Computed values

In experiments on NbC (Fm-3m), the formation enthalpy is -141 kJ/mol. Within PBE, rock-salt NbC [Fm-3m] is found to have a formation energy of -0.64 eV/atom.
Within r2SCAN, Ga2AlP3 [P3m1] is found to have a theoretical smallest direct gap of 2.369 eV.
Within PBEsol, ZrGeSb [P4/nmm] is found to have a resistivity from phonons at 300 K (in the basal plane) of 14.46 μΩ cm, a resistivity from phonons at 300 K (along c) of 63.10 μΩ cm, an electron-phonon coupling constant λ of 0.307 and an electrons' mean free path at 300 K of 10.28 nm.
NaNbS2 [P63/mmc] (-1% uniaxial strain along [0001]) was studied in PBEsol, where its theoretical smallest direct gap equals 1.430 eV.
Within PET-MAD-S 1.6 (machine-learned potential), TiWAl2 [P4/mmm] (on the lattice of TiCuAl2) is found to have a lowest optical phonon at the zone centre (negative if imaginary) of 180.4 cm⁻¹.
Nb4Si2CN [P-3m1] was studied in PET-MAD-S 1.6 (machine-learned potential), where its shear modulus (Hill average) equals 105.5 GPa, its Young's modulus (Hill average) equals 270.9 GPa, its elastic constant C11 equals 285.1 GPa, its elastic constant C12 equals 141.8 GPa, its elastic constant C13 equals 173.4 GPa and its elastic constant C33 equals 358.0 GPa.
MgCdS2 [P3m1] was studied in PBE0@PBE, where its theoretical smallest direct gap equals 3.691 eV.
Measurements on LaAs (Fm-3m) find a bulk modulus of 92 GPa. Within PBEsol, NaCl-type LaAs is found to have a bulk modulus of 71 GPa.
Experimentally, TiAl3 (I4/mmm) has a resistivity of 20 μΩ cm (film, approximate value). Within PBEsol, D022 TiAl3 [I4/mmm] is found to have a resistivity from phonons at 300 K (in the basal plane) of 9.653 μΩ cm, a resistivity from phonons at 300 K (along c) of 10.46 μΩ cm, an electron-phonon coupling constant λ of 0.160 and an electrons' mean free path at 300 K of 15.42 nm.
Experimentally, CuScO2 (R-3m) has an optical gap of 3.88 eV (3-layer polytype, powder, UV-vis absorption spectra). Within HSE03, delafossite CuScO2 [R-3m] is found to have a theoretical band gap of 3.36 eV.
Within r2SCAN, TiSiO4 [Cmmm] (remark: without LO-TO splitting) is found to have a highest zone-center phonon frequency of 873 cm-1.
Within PET-OMat-S (machine-learned potential), half-Heusler HfNiSi (at 2 GPa) is found to have a lowest optical phonon at the zone centre (negative if imaginary) of 245.7 cm⁻¹, a mean lattice thermal conductivity at 300 K of 35.26 W/(m K) and a mean lattice thermal conductivity at 300 K with a single isotope of each element of 35.94 W/(m K).
Within optB86b-vdW, Mo2NbCN2 [P3m1] (on the lattice of Ta2NbCN2) is found to have a density of states within about 0.2 eV of the Fermi level of 0.346 states/eV per atom.
Within PBEsol, CaF2-type CoSi2 (-3% uniaxial strain along [001], other dimensions held) is found to have a resistivity times mean free path, ρλ (in the basal plane) of 8.819 10⁻¹⁶ Ω m², a resistivity times mean free path, ρλ (along c) of 9.432 10⁻¹⁶ Ω m², an energy relative to the unstrained cell of 10.06 meV/atom and a uniaxial stress, positive in tension of -8.928 GPa.
Within PBEsol, rhombohedral KNbO3 [R3m] (+1% uniaxial strain along [0001]) is found to have a mean transverse strain of -0.209 %.
inverse perovskite Sc3InC was studied in PBEsol (remark: without LO-TO splitting), where its highest zone-center phonon frequency equals 451 cm-1.
Within PET-OMAD-S (machine-learned potential), PbFI [P4/nmm] (remark: without LO-TO splitting) is found to have a highest zone-center phonon frequency of 253 cm-1.
Experimentally, Ir (Fm-3m) has a shear modulus of 209 GPa (fcc), a Young's modulus of 528 GPa, a C11 of 600 GPa (single crystal, 294 K), a C12 of 242 GPa (single crystal, 300 K) and a C44 of 256 GPa (single crystal, 300 K). Within LDA, face-centered cubic Ir is found to have a density of states within about 0.4 eV of the Fermi level of 0.916 states/eV per atom, a shear modulus (Hill average) of 251.3 GPa, a Young's modulus (Hill average) of 625.1 GPa, an elastic constant C11 of 674.1 GPa, an elastic constant C12 of 273.2 GPa and an elastic constant C44 of 292.2 GPa.
LiCu2Al [Fm-3m] was studied in r2SCAN, where its theoretical band gap equals 0.00 eV.
In experiments on unstrained BAs (zincblende, F-43m), the band gap is 1.82 eV. cubic BAs (+3.6% uniaxial strain along [111], other dimensions held) was studied in GW (G0W0@PBE), where its theoretical band gap equals 1.68 eV.
Within rSCAN, In3BP4 [P-43m] is found to have a formation energy of -0.17 eV/atom.
Pb [I4_1/amd] was studied in PBE (remark: doubtful), where its mean Fermi velocity equals 12.59 10⁵ m/s.
Within PET-MAD-S 1.6 (machine-learned potential), B2AsSb [P-4m2] (remark: without LO-TO splitting) is found to have a highest zone-center phonon frequency of 697 cm-1.
Within PET-OMat-S (machine-learned potential), WC-type TaAs is found to have a formation energy of -0.51 eV/atom.
Within LDA, RuNi [P-3m1] is found to have a density of states within about 0.2 eV of the Fermi level of 1.464 states/eV per atom and a mean Fermi velocity of 2.748 10⁵ m/s.
Within PBEsol, PtCuAl3 [P3m1] is found to have a lowest optical phonon at the zone centre (negative if imaginary) of 115.4 cm⁻¹, a resistivity from phonons at 300 K (in the basal plane) of 7.991 μΩ cm, a resistivity from phonons at 300 K (along c) of 10.33 μΩ cm, an electron-phonon coupling constant λ of 0.216 and an electrons' mean free path at 300 K of 19.88 nm.
In the lab, FeAsS (P21/c) shows a bulk modulus of 123 GPa (powder, synchrotron X-ray diffraction in a diamond anvil cell to 28.2 GPa). Within PET-OMAD-S (machine-learned potential), FeAsS [P21/c] is found to have a bulk modulus of 149 GPa.
Measurements on TaC (NaCl type, Fm-3m) at ambient pressure find a = 4.454 Å (powder, 300 K, X-ray diffraction) and a density of 14.53 g/cm³ (theoretical (from lattice)). cubic TaC (at 7.5 GPa) was studied in PBEsol, where its lattice constant a equals 4.409 Å, its density equals 14.96 g/cm³, its mean distance to the nearest neighbour equals 2.204 Å, its shortest distance from Ta to its first shell of neighbours equals 2.204 Å, its longest distance from Ta to its first shell of neighbours equals 2.204 Å and its change in volume equals -2.063 %.
Within LDA, Nb2C [P-3m1] is found to have a density of states within about 0.2 eV of the Fermi level of 0.509 states/eV per atom and a mean Fermi velocity of 3.087 10⁵ m/s.
Na4Br3F [Pm-3m] was studied in PET-OMAD-S (machine-learned potential), where its bulk modulus equals 25 GPa.
Experiment gives unstrained ZrC (Fm-3m) a zone-centre TO phonon of 13 THz (zone-centre optical mode, TO and LO not distinguished). rock-salt ZrC [Fm-3m] (+3% biaxial strain in the (001) plane) was studied in LDA (remark: without LO-TO splitting), where its highest zone-center phonon frequency equals 493 cm-1.
L12 Pt3Sn [Pm-3m] (at 6 GPa) was studied in LDA, where its density of states within about 0.2 eV of the Fermi level equals 0.291 states/eV per atom and its mean Fermi velocity equals 3.256 10⁵ m/s.